Calculations on rhombohedral MnLiI₃ (R3c) with r2SCAN+U+rVV10 yield a maximum atomic magnetic moment μ_max of 4.60 μ_B, a magnetic polarization J of 0.00 T and a magnetic energy difference ΔE = E_other − EFM (lowest-energy other order) of -19 meV per magnetic atom.
Calculations on LiAgMnBr4 (P2/m) with r2SCAN+U+rVV10 yield a maximum atomic magnetic moment μ_max of 4.57 μ_B, a magnetic polarization J of 0.00 T and a magnetic energy difference ΔE = E_other − EFM (lowest-energy other order) of -1 meV per magnetic atom.
Calculations on MnVO4 (P2/c) with DFT (r2SCAN) yield a maximum atomic magnetic moment μ_max of 2.90 μ_B, a magnetic polarization J of 0.82 T, a magnitude of the spin polarization at the Fermi level of 100 % and a magnetic energy difference ΔE = E_other − EFM (lowest-energy other order) of 27.3 meV per magnetic atom.
Calculations on tetragonal RhCeAs (I4₁md) with DFT (r2SCAN) yield a maximum atomic magnetic moment μ_max of 0.80 μ_B, a magnetic polarization J of 0.01 T, a magnitude of the spin polarization at the Fermi level of 39 % and a magnetic energy difference ΔE = E_other − EFM (lowest-energy other order) of -15 meV per magnetic atom.
Calculations on RaOs2O6 (P-1) with hybrid DFT (HSE06) yield a maximum atomic magnetic moment μ_max of 1.20 μ_B and a magnetic polarization J of 0.00 T.
Calculations on tetragonal CuLaSrO₄ (I4mm) with DFT (r2SCAN) yield a maximum atomic magnetic moment μ_max of 0.77 μ_B, a magnetic polarization J of 0.00 T and a magnetic energy difference ΔE = E_other − EFM (lowest-energy other order) of -153 meV per magnetic atom.
With DFT (PBE), we obtain for YTiSi (P4/nmm) a maximum atomic magnetic moment μ_max of 0.26 μ_B, a magnetic polarization J of 0.03 T, a magnitude of the spin polarization at the Fermi level of 20 % and a magnetic energy difference ΔE = E_other − EFM (lowest-energy other order) of 4 meV per magnetic atom.
Calculations on tetragonal AlGaCo₄Mn₂ (P4/mmm) with DFT (r2SCAN) yield a maximum atomic magnetic moment μ_max of 2.96 μ_B, a magnetic polarization J of 1.09 T, a magnitude of the spin polarization at the Fermi level of 23 % and a magnetic energy difference ΔE = E_other − EFM (lowest-energy other order) of 38 meV per magnetic atom.
Experiment gives Ni0.5Pt0.5 (alloy, Fm-3m) an ordered moment of 0.28 μB (for Ni, magnetic diffuse neutron scattering). Experiment gives PtNi (disordered, Fm-3m) a saturation moment per atom of 0.25 μB (disordered, vibrating sample magnetometer). Calculations on L10 PtNi with DFT (PBE) yield a maximum atomic magnetic moment μ_max of 0.76 μ_B, a magnetic polarization J of 0.47 T, a magnitude of the spin polarization at the Fermi level of 64 % and a magnetic energy difference ΔE = E_other − EFM (lowest-energy other order) of 25 meV per magnetic atom.
With r2SCAN+U, we obtain for rhombohedral TlFeS₂O₈ (R3̄) a maximum atomic magnetic moment μ_max of 4.07 μ_B, a magnetic polarization J of 0.00 T and a magnetic energy difference ΔE = E_other − EFM (lowest-energy other order) of -4 meV per magnetic atom.
Calculations on tetragonal Co₂YBaO₅ (P4/mmm) with DFT (PBE) yield a maximum atomic magnetic moment μ_max of 1.72 μ_B, a magnetic polarization J of 0.00 T, a magnitude of the spin polarization at the Fermi level of 0.0 % and a magnetic energy difference ΔE = E_other − EFM (lowest-energy other order) of -92 meV per magnetic atom.
With DFT (r2SCAN), we obtain for Ba2MoO4 (I4/mmm) a maximum atomic magnetic moment μ_max of 0.91 μ_B, a magnetic polarization J of 0.00 T, a magnitude of the spin polarization at the Fermi level of 0.0 % and a magnetic energy difference ΔE = E_other − EFM (lowest-energy other order) of -59 meV per magnetic atom.
With r2SCAN+U, we obtain for tetragonal MoLiCs₂F₅ (P4/mmm) a maximum atomic magnetic moment μ_max of 2.05 μ_B, a magnetic polarization J of 0.00 T and a magnetic energy difference ΔE = E_other − EFM (lowest-energy other order) of -126 meV per magnetic atom.
With r2SCAN+U, we obtain for orthorhombic BiMn₂O₆P (Cmc2₁) a maximum atomic magnetic moment μ_max of 4.14 μ_B, a magnetic polarization J of 0.00 T and a magnetic energy difference ΔE = E_other − EFM (lowest-energy other order) of -16 meV per magnetic atom.
With DFT (PBEsol), we obtain for BaCaMn2O6 (C2221) a maximum atomic magnetic moment μ_max of 2.19 μ_B, a magnetic polarization J of 0.00 T and a magnetic energy difference ΔE = E_other − EFM (lowest-energy other order) of -140 meV per magnetic atom.
With DFT (r2SCAN), we obtain for orthorhombic MnSrP₂ (Amm2) a maximum atomic magnetic moment μ_max of 3.69 μ_B, a magnetic polarization J of 0.00 T and a magnetic energy difference ΔE = E_other − EFM (lowest-energy other order) of -525 meV per magnetic atom.